Computed values

## As2Au3Lu (C2/m), at p = 7.5 GPa
DFT (PBEsol) results
a-axis length: 15.24 angstrom
lattice parameter b: 4.230 angstrom
unit-cell edge length c: 7.092 angstrom
theoretical density: 13.88 g/cm^3
⟨d_NN⟩: 2.566 angstrom
min. Lu–1NN distance: 2.784 angstrom

## Ac2H4S (R-3m)
HSE06 hybrid DFT results
a-axis length: 4.181 angstrom
unit-cell edge length c: 22.78 angstrom
theoretical density: 7.081 g/cm^3
⟨d_NN⟩: 2.547 angstrom

## ordered InAs0.2Sb0.8 (R3m), under biaxial strain of +1.5% in the (0001) plane
r2SCAN meta-GGA results
a-axis length: 4.646 angstrom
unit-cell edge length c: 55.54 angstrom
theoretical density: 5.451 g/cm^3
⟨d_NN⟩: 2.796 angstrom
min. Sb–1NN distance: 2.835 angstrom
largest Sb–ligand distance in the first coordination shell: 2.849 angstrom

## NaLiV2Se3S (C2/m), +1.5% biaxial strain in the (001) plane
HSE06 hybrid DFT results
a-axis length: 28.72 angstrom
lattice parameter b: 3.412 angstrom
unit-cell edge length c: 5.789 angstrom
theoretical density: 4.799 g/cm^3
⟨d_NN⟩: 2.513 angstrom
min. V–1NN distance: 2.366 angstrom

## Br2La2Sn (R-3m)
HSE06+D3 results
a-axis length: 4.548 angstrom
unit-cell edge length c: 30.39 angstrom
theoretical density: 5.091 g/cm^3
⟨d_NN⟩: 3.128 angstrom

## C14H30Cl2N4O8 (P1), at p = 1 GPa
rVV10 results
a-axis length: 6.586 angstrom
lattice parameter b: 8.406 angstrom
unit-cell edge length c: 8.484 angstrom
theoretical density: 1.647 g/cm^3
⟨d_NN⟩: 1.164 angstrom
min. Cl–1NN distance: 1.465 angstrom
experiment: C14H30Cl2N4O8 (P1): a = 6.733, b = 8.652, c = 8.876 Å (single crystal, 298 K, single-crystal XRD, on the paper's own axes)

## CoIr3 (I4/mmm), uniaxially strained by -2% along [001]
DFT (PBEsol) results
a-axis length: 3.772 angstrom
unit-cell edge length c: 7.367 angstrom
theoretical density: 20.14 g/cm^3
⟨d_NN⟩: 2.636 angstrom
min. Co–1NN distance: 2.636 angstrom
largest Co–ligand distance in the first coordination shell: 2.667 angstrom

## BCuSSe (Cc)
HSE06 hybrid DFT results
a-axis length: 7.327 angstrom
lattice parameter b: 7.326 angstrom
unit-cell edge length c: 5.816 angstrom
theoretical density: 4.970 g/cm^3
⟨d_NN⟩: 2.058 angstrom
cell angle beta (conventional cell): 127.5 degrees

## MnFe3 (Fm-3m)
DFT (PBEsol) results
a-axis length: 5.558 angstrom
theoretical density: 8.605 g/cm^3
⟨d_NN⟩: 2.407 angstrom

## Sr2CoGe (R3m), -1% uniaxial strain along [0001]
r2SCAN meta-GGA results
a-axis length: 4.152 angstrom
unit-cell edge length c: 24.57 angstrom
theoretical density: 4.166 g/cm^3
⟨d_NN⟩: 2.787 angstrom
min. Sr–1NN distance: 3.176 angstrom
largest Sr–ligand distance in the first coordination shell: 3.178 angstrom

## TaNbW6 (Cmmm)
r2SCAN meta-GGA results
a-axis length: 6.393 angstrom
lattice parameter b: 9.035 angstrom
unit-cell edge length c: 4.520 angstrom
theoretical density: 17.51 g/cm^3
⟨d_NN⟩: 2.764 angstrom

## Co4Ta5W (P4/mmm)
r2SCAN meta-GGA results
a-axis length: 3.180 angstrom
unit-cell edge length c: 14.41 angstrom
theoretical density: 15.10 g/cm^3
⟨d_NN⟩: 2.660 angstrom

## Co4HfSc3 (Pmmm), under biaxial strain of -1.5% in the (001) plane
DFT (PBEsol) results
a-axis length: 3.048 angstrom
lattice parameter b: 4.295 angstrom
unit-cell edge length c: 8.842 angstrom
theoretical density: 7.877 g/cm^3
⟨d_NN⟩: 2.634 angstrom
min. Hf–1NN distance: 2.633 angstrom

## ordered Mg0.25Cd0.25Zn0.5O (R3m), under biaxial strain of +1% in the (11-20) plane
r2SCAN meta-GGA results
a-axis length: 3.307 angstrom
unit-cell edge length c: 33.31 angstrom
theoretical density: 5.288 g/cm^3
⟨d_NN⟩: 1.994 angstrom
min. O–1NN distance: 1.949 angstrom
largest O–ligand distance in the first coordination shell: 2.219 angstrom

## Au2NiPd3 (P4/mmm), ferromagnetic (001) planes stacked antiferromagnetically
DFT (PBEsol) results
a-axis length: 2.790 angstrom
unit-cell edge length c: 11.31 angstrom
theoretical density: 14.56 g/cm^3
⟨d_NN⟩: 2.670 angstrom

## thortveitite-type O7V2Zn2
r2SCAN meta-GGA results
a-axis length: 6.506 angstrom
lattice parameter b: 8.492 angstrom
unit-cell edge length c: 4.986 angstrom
theoretical density: 4.293 g/cm^3
⟨d_NN⟩: 1.768 angstrom
cell angle beta (conventional cell): 104.6 degrees

## Al4Co5NiTi2 (I4/mmm)
r2SCAN meta-GGA results
a-axis length: 4.116 angstrom
unit-cell edge length c: 16.89 angstrom
theoretical density: 6.464 g/cm^3
⟨d_NN⟩: 2.483 angstrom
min. Ti–1NN distance: 2.486 angstrom
largest Ti–ligand distance in the first coordination shell: 2.505 angstrom

## NbO8ScTaY (P2)
r2SCAN meta-GGA results
a-axis length: 4.986 angstrom
lattice parameter b: 5.658 angstrom
unit-cell edge length c: 5.183 angstrom
theoretical density: 6.095 g/cm^3
⟨d_NN⟩: 1.960 angstrom
cell angle beta (conventional cell): 93.28 degrees

## CCl3F3Si (C2/m)
r2SCAN+D3(BJ) results
a-axis length: 11.70 angstrom
lattice parameter b: 9.243 angstrom
unit-cell edge length c: 6.139 angstrom
theoretical density: 2.039 g/cm^3
⟨d_NN⟩: 1.670 angstrom
cell angle beta (conventional cell): 93.10 degrees
experiment: a = 11.644, b = 9.383, c = 6.227 Å (single crystal, single-crystal X-ray diffraction, on the paper's own axes)

## CLu4O3 (Cmmm), under biaxial strain of -3% in the (001) plane
r2SCAN meta-GGA results
a-axis length: 6.506 angstrom
lattice parameter b: 9.189 angstrom
unit-cell edge length c: 3.424 angstrom
theoretical density: 12.33 g/cm^3
⟨d_NN⟩: 2.292 angstrom
min. O–1NN distance: 2.298 angstrom

## BIn3P4 (Imm2), under biaxial strain of +1.2% in the (001) plane
r2SCAN meta-GGA results
a-axis length: 3.871 angstrom
lattice parameter b: 12.10 angstrom
unit-cell edge length c: 7.930 angstrom
theoretical density: 4.287 g/cm^3
⟨d_NN⟩: 2.302 angstrom
min. P–1NN distance: 1.786 angstrom

## Sr2TiNbO6 (C2/m)
DFT (PBEsol) results
a-axis length: 9.670 angstrom
lattice parameter b: 5.583 angstrom
unit-cell edge length c: 5.603 angstrom
theoretical density: 5.548 g/cm^3
⟨d_NN⟩: 2.097 angstrom
cell angle beta (conventional cell): 125.4 degrees

## F6Li2Ti (P4_2/mnm)
DFT (PBEsol) results
a-axis length: 4.635 angstrom
unit-cell edge length c: 8.909 angstrom
theoretical density: 3.049 g/cm^3
⟨d_NN⟩: 1.905 angstrom
min. F–1NN distance: 1.875 angstrom
largest F–ligand distance in the first coordination shell: 2.075 angstrom
experiment: a = 4.63, c = 8.935 Å (diffraction)

## ordered CdS0.25Se0.5Te0.25 (P-4m2), uniaxially strained by +0.5% along [001]
HSE06 hybrid DFT results
a-axis length: 4.377 angstrom
unit-cell edge length c: 12.36 angstrom
theoretical density: 5.382 g/cm^3
⟨d_NN⟩: 2.653 angstrom
min. Cd–1NN distance: 2.583 angstrom
largest Cd–ligand distance in the first coordination shell: 2.804 angstrom